First-principles data

[PBEsol] orthorhombic CuDy2BaO5 (Pnma): static dielectric constant ε0 = 21.1 [observed: static permittivity 14.9 (ceramic, at 10.56 GHz)]
[B3LYP] monoclinic calcium metavanadate (C2/m) (remark: it relaxed far from the starting structure): static dielectric constant ε0 = 10.4 [observed: static permittivity 10.2 (monoclinic, ceramic, microwave frequency, 95.5% dense)]
[B3LYP] cubic nickelous oxide (Fm-3m): static dielectric constant ε0 = 14.4 [observed: static permittivity 11.9 (298 K)]
[r2SCAN0] NdPO4 (P21/c): static dielectric constant ε0 = 10.1 [observed: static permittivity 10.3 (ceramic, microwave frequency)]
[HSEsol] 2H-stannic sulfide: static dielectric constant ε0 = 12.0 [observed: static permittivity 6.2 (along c, infrared reflectivity)]
[revPBE] francisite (BiCu3O8Se2Cl): static dielectric constant ε0 = 22.0
[revPBE] NdScO3 (Pnma): static dielectric constant ε0 = 29.7 [observed: static permittivity 27 (perovskite, polycrystal)]
[r2SCAN+rVV10, with HSE06's ε∞] spinel cadmium dichromium tetraoxide (Fd-3m): static dielectric constant ε0 = 9.8
[r2SCAN0] ferroelectric lithium metaniobate: static dielectric constant ε0 = 33.1 [observed: static permittivity 28 (single crystal, 298 K, component along modulating field)]
[r2SCAN] chalcopyrite ZnSiAs2 (I-42d): static dielectric constant ε0 = 12.6
[B3LYP] monoclinic dipotassium trimolybdate (C2/c): static dielectric constant ε0 = 9.3 [observed: static permittivity 5.6 (ceramic, microwave frequency, sintered at 520 °C)]
[RPBE] orthorhombic barium disilicate (Pnma): static dielectric constant ε0 = 9.9 [observed: static permittivity 6.7 (polycrystal, 92% dense, Hakki-Coleman resonator)]
[RPBE] hexagonal Ta3Ba4LiO12 (P63mc): static dielectric constant ε0 = 69.9 [observed: Ta3Ba4LiO12 (8H): static permittivity 28 (polycrystal, 298 K)]
[PBEsol] α-BIBO: static dielectric constant ε0 = 8.4 [observed: static permittivity 12 (α, single crystal, 298 K, component eps11, constant stress)]
[r2SCAN+rVV10] B2 caesium bromide: static dielectric constant ε0 = 6.4 [observed: static permittivity 6.66 (CsCl type)]
[B3LYP] zinc blende aluminium arsenide (F-43m): static dielectric constant ε0 = 10.2 [observed: static permittivity 10.1 (zincblende, 298 K)]
[LDA] chalcopyrite silver gallium disulfide (I-42d): static dielectric constant ε0 = 10.2 [observed: static permittivity 8.37 (chalcopyrite)]
[RPBE] monoclinic CaTe2O5 (P21/c): static dielectric constant ε0 = 12.2 [observed: CaTe2O5 (phase not stated): static permittivity 19.3 (ceramic, at 10 GHz)]
[PBE+D3] B1 lithium bromide: static dielectric constant ε0 = 12.1 [observed: static permittivity 13.2 (NaCl type, infrared reflectivity oscillator fit)]
[r2SCAN] RbTiO(AsO4) (Pna21): static dielectric constant ε0 = 18.7
[r2SCANh] triclinic Mo10Ag6O33 (P-1): static dielectric constant ε0 = 19.7 [observed: static permittivity 14 (ceramic, microwave, sintered at 500 C)]
[r2SCAN+D4] rock salt strontium monoselenide: static dielectric constant ε0 = 10.3 [observed: static permittivity 8.5]
[PBE+D3] rock salt strontium monosulfide: static dielectric constant ε0 = 11.1 [observed: static permittivity 9.4]
[RPBE] perovskite gadolinium scandium oxide: static dielectric constant ε0 = 35.0 [observed: static permittivity 21 (orthorhombic perovskite, single crystal, 298 K)]
[BLYP] monoclinic sodium aluminum hexafluoride: static dielectric constant ε0 = 7.7 [observed: static permittivity 6 (bulk value)]
[B3LYP] rhombohedral cobalt titanium trioxide (R-3): static dielectric constant ε0 = 22.3 [observed: static permittivity 18.96 (powder, 0 K, capacitance at 1 kHz)]
[HSE06] cubic beryllium telluride (F-43m): static dielectric constant ε0 = 8.0
[HSE06] Ca3ZrSi2O9 (P21/c): static dielectric constant ε0 = 11.5 [observed: static permittivity 10.6 (cuspidine, ceramic, microwave frequency)]
[PBE+D3] LiCuVO4 (Imma): static dielectric constant ε0 = 14.6 [observed: static permittivity 7.4 (single crystal, along a, 2 K, linear background of quasi-static polarisation loops)]
[HSE06] chalcopyrite CGSe: static dielectric constant ε0 = 9.9 [observed: static permittivity 11 (chalcopyrite, 300 K, directional average, (2 perpendicular + parallel)/3, IR reflectivity)]
[HSEsol] BeAlSiO4(OH) (P21/c): static dielectric constant ε0 = 6.4 [observed: static permittivity 6.64 (a mean over directions, by parallel-plate capacitance, on a single crystal)]
[r2SCAN] cubic perovskite barium zirconium oxide: static dielectric constant ε0 = 54.3 [observed: static permittivity 43 (cubic perovskite)]